Formula; Space group; Case; Theory; Calculated electronic band gap [eV]; experiment
Be2SiO4; R-3, #148; -; vdW-DF-cx; 5.89; band gap = 8.5 eV (single crystal, 300 K, estimate from VUV reflection and luminescence excitation spectra)
BaLa2In2Se7; Pbam, #55; structure from r2SCAN with the rVV10 vdW correction; DD-RSH-CAM with spin-orbit coupling; 1.68; -
spinel CdIn2S4; -; -; DFT-HSE06; 2.24; band gap = 2.28 eV (spinel, 300 K, indirect, allowed, optical)
rutile ZnF2; P42/mnm; -; HSE06+D3; 6.15; band gap = 7.0 eV
perovskite KCuF3; I4/mcm, #140; -; rev-vdW-DF2; 0.16; -
Cs2CdSn3Se8; P212121, #19; structure from r2SCAN with the rVV10 vdW correction; PBE0; 2.67; band gap = 2.16 eV (orthorhombic)
SrHfO3; Pnma, #62; -; DFT-HSE06; 5.86; SrHfO3 (Pnma): band gap = 6.1 eV (film, spectroscopic ellipsometry)
CsYHgSe3; Cmcm, #63; structure from r2SCAN with the rVV10 vdW correction; HISS; 2.72; optical gap = 2.54 eV (orthorhombic, single crystal, (001) face)